Simulation summary

## monoclinic sodium carbonate (space group C2/m, monoclinic)
r2SCAN results
V/N: 11 Å3/atom
expt.: volume 11.52 Å³/atom (diffraction)

## orthorhombic LuPd$_{2}$Zr (space group Pmmn, orthorhombic)
r2SCAN results
formation energy from the elements: -0.8 eV/atom